Simulation summary

| formula | space group | case | functional | mean atomic volume [Å³ per atom] | measured |
|---|---|---|---|---|---|
| Sr2HgN2 | I4/mmm | - | DFT (PBEsol) | 19.7 | - |
| 2H-SiC | P63mc | +4.5% biaxial strain in the (10-10) plane | Tersoff (force field) | 11.1 | unstrained SiC (P63mc): volume 10.34 Å³/atom (diffraction) |
| MgCdS2 | P-4m2 | +1% biaxial strain in the (001) plane | DFT (PBEsol) | 23.7 | - |
| Ga4Sb3N | P-43m | - | DFT (PBEsol) | 23.3 | - |
| TaMo3 | P4/mmm | - | r2SCAN meta-GGA | 16.1 | - |
| Ba | Fm-3m | - | PET-MAD-S 1.6 (machine-learned potential) | 65.3 | Ba (Im-3m): volume 63.44 Å³/atom (300 K, diffraction) |
| TiS2 | I41/amd | - | r2SCAN meta-GGA | 20.1 | TiS2 (C2/m): volume 39.12 Å³/atom (diffraction) |
| SrPb3Te4 | Pm-3m | - | DFT (PBEsol) | 34.2 | - |
| LiAg3 | Pm-3m | - | r2SCAN+D4 | 16.3 | - |
| wurtzite ZnS | P63mc | +0.8% uniaxial strain along [0001] | DFT-LDA | 19.0 | unstrained ZnS (P63mc): volume 19.81 Å³/atom (diffraction) |
| TiAl2Ru3 | #123 | - | DFT (PBE) | 13.9 | - |
| GaBNAs | #187 | -1% biaxial strain parallel to (0001) | DFT-LDA | 15.1 | - |
| bcc W | - | -3% biaxial strain parallel to (001) | PET-OMAD-S (machine-learned potential) | 15.2 | unstrained W (Im-3m): volume 15.85 Å³/atom (298 K, diffraction) |
| K3AuO | #221 | -0.5% biaxial strain parallel to (001) | r2SCAN meta-GGA | 28.4 | unstrained K3AuO (Pm-3m): volume 28.78 Å³/atom (diffraction) |
| CaMg2N2 | #164 | - | DFT (PBEsol) | 13.0 | - |
| Cu4I3Cl | #215 | - | DFT (PBE) | 26.3 | - |